First-principles data

| Compound | Space group | Case | Functional | Remark | Result | expt. |
|---|---|---|---|---|---|---|
| Cu2NF | P-4m2 | -0.8% biaxial strain in the (001) plane | PBE | - | lattice constant a 2.918 Å; lattice constant c 5.635 Å; density 5.543 g/cm³; mean distance to the nearest neighbour 1.958 Å; shortest distance from Cu to its first shell of neighbours 1.882 Å; longest distance from Cu to its first shell of neighbours 1.882 Å | - |
| SrTiN2 | P-6m2 | - | PBE | - | density of states within about 0.2 eV of the Fermi level 0.219 states/eV per atom; mean Fermi velocity 2.248 10⁵ m/s | - |
| beta-tin(IV) nitride | - | - | PET-MAD-S 1.6 (machine-learned potential) | without LO-TO splitting | top optical phonon 756 cm-1 | - |
| CdHgBr4 | - | sheet | rSCAN | - | computed smallest direct gap 2.831 eV | - |
| BaAg2TiSe4 | I222 | - | HSE06 | - | computed band gap 0.8 eV | - |
| rhombohedral BaTiO3 | R3m | +3% biaxial strain in the (0001) plane, other dimensions held | rigid-ion Morse (force field) | doubtful | energy relative to the unstrained cell 27.23 meV/atom; mean in-plane stress, positive in tension 10.56 GPa | - |
| WMoSi4 | C2/m | +1.5% biaxial strain in the (001) plane | LDA | - | density of states within about 0.2 eV of the Fermi level 0.109 states/eV per atom | - |
| InGa2PSb2 | Imm2 | +2.4% uniaxial strain along [100], other dimensions held | PBEsol | - | mean distance to the nearest neighbour 2.582 Å; shortest distance from In to its first shell of neighbours 2.587 Å; longest distance from In to its first shell of neighbours 2.794 Å | - |
| InCu3O2 | P2 | - | PBE | - | volume 16 Å³/atom | - |
| Ba2Hf2Se3Te3 | P-6m2 | at 2 GPa | PBE | - | volume 31 Å³/atom | - |
| In2Ga2AlN5 | C222 | - | PBE+D3 | doubtful | hole mass (harmonic mean over directions) 0.293 m_e | - |
| Li2ClBr | R-3m | - | LDA | - | volume 17 Å³/atom | - |
| MgPbZn2Te4 | P-4m2 | - | PBE+D3(BJ) | - | energy of formation -0.4 eV/atom | - |
| Pb3CdS4 | R-3m | - | LDA | - | computed band gap 0.5 eV | - |
| Ti2NbN3 | I4/mmm | +2.4% biaxial strain in the (001) plane | r2SCAN | - | density of states within about 0.2 eV of the Fermi level 0.441 states/eV per atom | - |
| MnFe2Ni9 | Cmmm | at 9 GPa | MACE-MPA-0 (machine-learned potential) | - | volume 11 Å³/atom | - |
| Ga3AlN4 | P3m1 | +1% biaxial strain in the (10-10) plane | GW (G₀W₀@PBE) | - | computed smallest direct gap 3.396 eV | Ga3AlN4 (alloy, P63mc): band gap 3.95 eV (film, 106 nm, 300 K, spectroscopic ellipsometry) |
| ZrTiSi2 | Pmc21 | -1% uniaxial strain along [001] | PBE | - | density of states within about 0.2 eV of the Fermi level 0.300 states/eV per atom | - |
| Pb2ZrSnO6 | Amm2 | - | PBE0@PBE | - | computed smallest direct gap 4.321 eV | - |
| KTaS3 | R3m | at 2 GPa | PBE0 | - | computed band gap 1.7 eV | - |
| GdPd | Cmcm | - | PBEsol | - | net moment 3.6 μB/atom | - |
| BCT-zinc(II) oxide | - | - | HSE06@PBE | - | computed band gap 2.6 eV | ZnO (hexagonal, P63mc): band gap 3.3 eV |
| TaVNbCN2 | Amm2 | -1.5% biaxial strain in the (010) plane | r2SCAN | - | lattice constant a 5.564 Å; lattice constant b 9.121 Å; lattice constant c 5.039 Å; density 9.474 g/cm³; mean distance to the nearest neighbour 2.062 Å; shortest distance from Ta to its first shell of neighbours 2.134 Å | - |
| FeNi5 | P-3m1 | - | PBE | - | energy of formation 0.0 eV/atom | - |
| HfZr2TiO8 | Amm2 | - | PBEsol | - | energy of formation -3.4 eV/atom | - |
| TaNb3As2P2 | Cm | - | WC | - | density of states within about 0.2 eV of the Fermi level 0.168 states/eV per atom | - |
| cubic perovskite lead hafnium oxide | - | at 4 GPa, started as Pm-3m | PBEsol0 | - | computed smallest direct gap 4.133 eV | PbHfO3 (perovskite, Pbam) at ambient pressure: band gap 3.4 eV (optical measurement) |
| SnSi5Ge6 | Pm | +5.4% shear strain between [010] and [100] | PET-OMat-S (machine-learned potential) | - | energy relative to the unstrained cell 10.18 meV/atom; shear stress 2.590 GPa | - |
| CsLuS2 | R-3m | - | HSE06@PBE | - | computed smallest direct gap 3.852 eV | - |
| cubic cadmium(II) selenide | F-43m | +3% uniaxial strain along [001] | revPBE+D3(BJ) | - | energy relative to the unstrained cell 1.532 meV/atom; uniaxial stress, positive in tension 0.610 GPa | - |
| MgCd2ZnS4 | P3m1 | +1% biaxial strain in the (0001) plane | HSE06@PBE | - | computed band gap 2.6 eV | - |
| In4N3As | Amm2 | - | PBE | - | volume 19 Å³/atom | - |